Calculated properties

formula, space group, case, theory, V/N [Å³/atom], lab value
S₄SnV, "P3m1, #156", -, PET-OMat-S+D3(BJ) (machine-learned potential), 19.9, -
TaNbP2, Imm2, -, SevenNet-l3i5 (machine-learned potential), 16.1, -
Al2PAs, R3m, -1.2% biaxial strain in the (0001) plane, WC, 21.3, -
L12 MnPt₃, "Pm-3m, #221", spin-restricted, PBE, 14.5, MnPt3 (Pm-3m): volume 14.80 Å³/atom (diffraction)
Mo₃N₄W, "P3m1, #156", -0.8% isotropic strain within the (0001) plane, LDA, 9.6, -
hexagonal-diamond Ge, -, +0.8% uniaxial deformation along [11-20], Tersoff (force field), 22.7, unstrained Ge (Fd-3m): volume 22.63 Å³/atom (diffraction)
Cs₂F₆FeLi, "P-3m1, #164", -, PBE+U, 18.0, -
AlC₂Ta₃, "P6₃/mmc, #194", -, r2SCAN, 13.2, "volume 13.18 Å³/atom (293 K, diffraction)"
Al₂In₅N₇, "R-3m, #166", -, PET-MAD-S 1.6 (machine-learned potential), 11.4, -
GeSi₄Sn, "Imm2, #44", -0.75% isotropic strain within the (001) plane, LDA, 22.0, -
GeO₈Si₂Sn, "Immm, #71", -, PBEsol, 9.3, -
Ba₄O₁₅PbZr₅, "Cmmm, #65", -, PBE, 15.0, -
BeBr₂, "P3₁21, #152", -, SevenNet-l3i5 (machine-learned potential), 26.9, BeBr2 (Ibam): volume 26.77 Å³/atom (diffraction)
Mo₆PbS₄Se₄, "P-1, #2", +0.5% isotropic strain within the (001) plane, PBE, 20.7, -
InS, P-6m2, at 1.5 GPa, LDA, 24.0, InS (Pnnm) at ambient pressure: volume 23.29 Å³/atom (diffraction)
AlInGa2O6, R3, -, LDA, 9.9, -
AlAsInSb, "R3m, #160", -, PBE, 29.9, -
beta-Si3N4, P63/m, +1% biaxial strain in the (0001) plane, PET-OMat-S+D3(BJ) (machine-learned potential), 10.6, "unstrained Si3N4 (P63/m): volume 10.39 Å³/atom (150 K, diffraction)"
α-Al₂S₃, "P6₁, #169", -, PET-OMAD-S+D3(BJ) (machine-learned potential), 19.8, -
Fe, "I4/mmm, #139", -, PBE, 10.8, Fe (Im-3m): volume 11.78 Å³/atom (diffraction)
Hg₃Te₈Zn₅, "P3m1, #156", -, PBE, 32.2, -
MnO₃Ti-II, -, at a pressure of 2 GPa, r2SCAN, 10.6, MnO3Ti (R-3) at ambient pressure: volume 10.89 Å³/atom (diffraction)
N₅Sb₃, "Cmcm, #63", -, revPBE, 15.1, -
21R-CSi, -, -, PBE+D3, 10.5, CSi (P3m1): volume 10.34 Å³/atom (diffraction)